half-Heusler VCoSn by r2SCAN meta-GGA → pressure coefficient of the highest-frequency mode 2.9 cm-1/GPa, mode Grüneisen parameter of the highest-frequency phonon 1.79, lowest Grüneisen parameter among modes from 50 cm-1 upward 1.79, bulk modulus B 163 GPa
AgBiSCl$_{2}$ (space group Cmcm) by r2SCAN meta-GGA → pressure coefficient of the highest-frequency mode 8.6 cm-1/GPa, mode Grüneisen parameter of the highest-frequency phonon 1.08, lowest Grüneisen parameter among modes from 50 cm-1 upward -1.6, bulk modulus B 39 GPa
Heusler Pd$_{2}$HfSn by r2SCAN meta-GGA → pressure coefficient of the highest-frequency mode 2.1 cm-1/GPa, mode Grüneisen parameter of the highest-frequency phonon 2.30, lowest Grüneisen parameter among modes from 50 cm-1 upward 2.3, bulk modulus B 163 GPa
Sr$_{3}$Cu$_{2}$Fe$_{2}$O$_{5}$S$_{2}$ (space group I4/mmm) by r2SCAN meta-GGA → pressure coefficient of the highest-frequency mode 6.1 cm-1/GPa, mode Grüneisen parameter of the highest-frequency phonon 0.85, lowest Grüneisen parameter among modes from 50 cm-1 upward 0.51, bulk modulus B 102 GPa
hP12-WB2 (space group P63/mmc) by r2SCAN meta-GGA → pressure coefficient of the highest-frequency mode 4.4 cm-1/GPa, mode Grüneisen parameter of the highest-frequency phonon 1.62, lowest Grüneisen parameter among modes from 50 cm-1 upward 1.1, bulk modulus B 334 GPa; vs lab value: bulk modulus = 349 GPa (powder, ultrasonic)
Fe2CoGe (space group F-43m) by r2SCAN meta-GGA → pressure coefficient of the highest-frequency mode 2.5 cm-1/GPa, mode Grüneisen parameter of the highest-frequency phonon 1.67, lowest Grüneisen parameter among modes from 50 cm-1 upward 1.67, bulk modulus B 182 GPa
layered LiNbO$_{2}$ by r2SCAN meta-GGA → pressure coefficient of the highest-frequency mode 3.5 cm-1/GPa, mode Grüneisen parameter of the highest-frequency phonon 0.78, lowest Grüneisen parameter among modes from 50 cm-1 upward 0.66, bulk modulus B 158 GPa
Mn$_{2}$VGa (space group Fm$\bar{3}$m) by r2SCAN meta-GGA → pressure coefficient of the highest-frequency mode 3.3 cm-1/GPa, mode Grüneisen parameter of the highest-frequency phonon 1.37, lowest Grüneisen parameter among modes from 50 cm-1 upward 1.37, bulk modulus B 103 GPa
Li$_{2}$CrF$_{6}$ (space group P2$_{1}$/c) by r2SCAN+U → pressure coefficient of the highest-frequency mode 5.1 cm-1/GPa, mode Grüneisen parameter of the highest-frequency phonon 0.41, lowest Grüneisen parameter among modes from 50 cm-1 upward -3.9, bulk modulus B 57 GPa
GeSi3O8 (space group P3221) by r2SCAN meta-GGA → pressure coefficient of the highest-frequency mode -1.8 cm-1/GPa, mode Grüneisen parameter of the highest-frequency phonon -0.06, lowest Grüneisen parameter among modes from 50 cm-1 upward -0.5, bulk modulus B 41 GPa
Heusler ScPd$_{2}$Ga by r2SCAN meta-GGA → pressure coefficient of the highest-frequency mode 3.2 cm-1/GPa, mode Grüneisen parameter of the highest-frequency phonon 1.92, lowest Grüneisen parameter among modes from 50 cm-1 upward 1.92, bulk modulus B 142 GPa
Fe$_{2}$Al$_{5}$ (space group P6$_{3}$/mmc) by r2SCAN meta-GGA → pressure coefficient of the highest-frequency mode 5.7 cm-1/GPa, mode Grüneisen parameter of the highest-frequency phonon 1.55, lowest Grüneisen parameter among modes from 50 cm-1 upward -0.4, bulk modulus B 118 GPa
YBO3 (space group Cmcm) by r2SCAN meta-GGA → pressure coefficient of the highest-frequency mode 5.7 cm-1/GPa, mode Grüneisen parameter of the highest-frequency phonon 0.81, lowest Grüneisen parameter among modes from 50 cm-1 upward 0.38, bulk modulus B 173 GPa; vs lab value: YBO3 (monoclinic pseudo-vaterite, C2/c): bulk modulus = 164 GPa (high-pressure powder XRD)
BeSiAsP (space group Cc) by r2SCAN meta-GGA → pressure coefficient of the highest-frequency mode 9.2 cm-1/GPa, mode Grüneisen parameter of the highest-frequency phonon 1.44, lowest Grüneisen parameter among modes from 50 cm-1 upward -0.4, bulk modulus B 92 GPa
La$_{2}$Bi$_{2}$Ti$_{3}$O$_{12}$ (space group Fmm2) by r2SCAN meta-GGA → pressure coefficient of the highest-frequency mode 5.6 cm-1/GPa, mode Grüneisen parameter of the highest-frequency phonon 0.65, bulk modulus B 97 GPa
MgCdGe$_{2}$As$_{4}$ (space group I$\bar{4}$) by r2SCAN+rVV10 → pressure coefficient of the highest-frequency mode 7.9 cm-1/GPa, mode Grüneisen parameter of the highest-frequency phonon 1.65, lowest Grüneisen parameter among modes from 50 cm-1 upward -2.2, bulk modulus B 63 GPa
CaMnTeO$_{6}$ (space group P312) by r2SCAN+U → pressure coefficient of the highest-frequency mode 4.7 cm-1/GPa, mode Grüneisen parameter of the highest-frequency phonon 0.71, lowest Grüneisen parameter among modes from 50 cm-1 upward -0.25, bulk modulus B 106 GPa
Li$_{4}$Ta$_{3}$NbO$_{12}$ (space group R3) by r2SCAN meta-GGA → pressure coefficient of the highest-frequency mode 3.1 cm-1/GPa, mode Grüneisen parameter of the highest-frequency phonon 0.44, lowest Grüneisen parameter among modes from 50 cm-1 upward 0.35, bulk modulus B 128 GPa
C15 LaRu$_{2}$ by r2SCAN meta-GGA (remark: In frozen waves, with the same functional and other k-points, the mode nearest to the one at 20i cm⁻¹ lies at 44i, so that frequency is doubtful) → pressure coefficient of the highest-frequency mode 4.1 cm-1/GPa, mode Grüneisen parameter of the highest-frequency phonon 2.51, lowest Grüneisen parameter among modes from 50 cm-1 upward -2.3, bulk modulus B 139 GPa
Ba$_{3}$Bi$_{2}$O$_{6}$ (space group I4/mmm) by r2SCAN meta-GGA → pressure coefficient of the highest-frequency mode 4.3 cm-1/GPa, mode Grüneisen parameter of the highest-frequency phonon 0.58, lowest Grüneisen parameter among modes from 50 cm-1 upward 0.54, bulk modulus B 78 GPa
Bi$_{6}$WO$_{12}$ (space group R$\bar{3}$) by r2SCAN+rVV10 → pressure coefficient of the highest-frequency mode 2.0 cm-1/GPa, mode Grüneisen parameter of the highest-frequency phonon 0.20, lowest Grüneisen parameter among modes from 50 cm-1 upward -0.12, bulk modulus B 81 GPa
BaMg$_{3}$TiN$_{4}$ (space group Cm) by r2SCAN meta-GGA → pressure coefficient of the highest-frequency mode 5.8 cm-1/GPa, mode Grüneisen parameter of the highest-frequency phonon 0.86, lowest Grüneisen parameter among modes from 50 cm-1 upward 0.43, bulk modulus B 112 GPa
VTe$_{2}$ (space group C2/m) by r2SCAN+rVV10 → pressure coefficient of the highest-frequency mode 5.7 cm-1/GPa, mode Grüneisen parameter of the highest-frequency phonon 0.67, lowest Grüneisen parameter among modes from 50 cm-1 upward 0.67, bulk modulus B 31 GPa
SrCa$_{3}$Cu$_{2}$O$_{6}$ (space group Cm) by r2SCAN meta-GGA → pressure coefficient of the highest-frequency mode 8.4 cm-1/GPa, mode Grüneisen parameter of the highest-frequency phonon 1.55, lowest Grüneisen parameter among modes from 50 cm-1 upward 0.1, bulk modulus B 116 GPa